crystal	symmetry	case	theory	result	experiment
SrSiF6	R-3m, #166	-	r2SCAN meta-GGA	magnetic moment 0.00 μB per atom	-
TlBi(PO4)2	I-4m2	-	r2SCAN meta-GGA	density 6.63 g/cm³; energy above competing phases 50 meV/atom; cohesive energy 4.70 eV/atom	-
PbMg2I6(0001) surface	P-31m, #162	-	r2SCAN+rVV10	ionization energy 6.41 eV	-
IrGe	Pnma	-	r2SCAN meta-GGA	formation energy -0.34 eV per atom	formation enthalpy = -66.2 kJ/mol, or -0.343 eV per atom (by direct synthesis calorimetry)
Zr4Ir4Sb4O	Cmm2, #35	without spin polarization	r2SCAN meta-GGA	formation energy -1.08 eV per atom	-
NaLa	P-3m1, #164	-	r2SCAN meta-GGA	volume 37.3 Å³ per atom	-
AcPtP	I41md	-	r2SCAN meta-GGA	formation energy -1.48 eV per atom	-
TaMo	Pm-3m	(211) surface	r2SCAN+rVV10	work function 4.07 eV	-
Hf8Ni9Sn8O	Imm2, #44	without spin polarization	r2SCAN meta-GGA	volume 17.8 Å³ per atom	-
MgPdBi	F-43m, #216	-	r2SCAN+rVV10	density 8.47 g/cm³; energy above competing phases -24 meV/atom; cohesive energy 3.42 eV/atom; states at Fermi level 0.37 per eV per atom	-
ThRe2SiC	Cmcm, #63	-	r2SCAN meta-GGA	formation energy -0.52 eV per atom	-
BP, doped with 10^17.4 cm⁻³ Be, grown at 1100 °C with anion share 0	-	-	VASP (PBEsol)	log10 of the holes per cm³ 17.31; acceptor level 0.0710 eV; log10 of the solubility per cm³ 19.59; supersaturation -0.747 eV	-
ZnAl2S4	P21, #4	-	HSE06 hybrid DFT	calculated band gap 3.83 eV	ZnAl2S4 (Fd-3m): band gap = 3.5 eV (single crystal, 300 K, optical absorption edge)
H|Ge1Si1|F at +1.8% strain with 5×10¹² electrons per cm²	-	-	VASP (PBE, rigid bands)	Stark shift of the gap 9 meV	-
AcAlSi	P-6m2, #187	-	r2SCAN meta-GGA	magnetic moment 0.00 μB per atom	-
ordered K1.5Na1.5TbCl6	Ia-3d, #230	-	r2SCAN+rVV10	volume 29.6 Å³ per atom	-
Li3ZnInS4	Pc, #7	element: Li, temperature: 600, vacancies: 2	PET-MAD corrected by r2SCAN, by classical dynamics	log10 of Li's tracer diffusion coefficient (or its upper limit) at 600 K with 2% of its sites empty, in dynamics under a potential corrected by DFT -5.41 cm²/s; log ionic conductivity of Li (or its upper limit) at 600 K with 2% of its sites empty -0.32 log₁₀ of S/cm; activation energy of Li's diffusion with 2% of its sites empty, in dynamics under a potential corrected by DFT 0.27 eV	-
KNb2Se4	P-3m1	(0001) surface	r2SCAN meta-GGA	work function 5.58 eV	-
beryllium-doped GaP containing 40 mol% GaAs, with a dopant concentration of 10^18.8 cm⁻³, after growth in 10^0 bar of hydrogen at 1000 °C and anion share 0.4	-	-	VASP (PBEsol)	log10 of the holes per cm³ 18.80; log10 of the solubility per cm³ 20.67; supersaturation -0.869 eV	-
K3VO4	Pnma	-	r2SCAN meta-GGA	calculated band gap 4.42 eV	-
calcite-type CdCO3	-	-	HSE06 hybrid DFT	calculated band gap 4.75 eV	-
MgOs	P4/nmm, #129	-	DFT (PBE)	volume 17.0 Å³ per atom	-
Fe3AsP2	P21/c, #14	-	r2SCAN meta-GGA	largest atomic moment 1.49 μB; magnetisation 0.00 T; size of the spin polarisation at Fermi level 0.0 %	-
Tb2Ni2Cd	P4/mbm, #127	-	r2SCAN meta-GGA	volume 19.7 Å³ per atom	-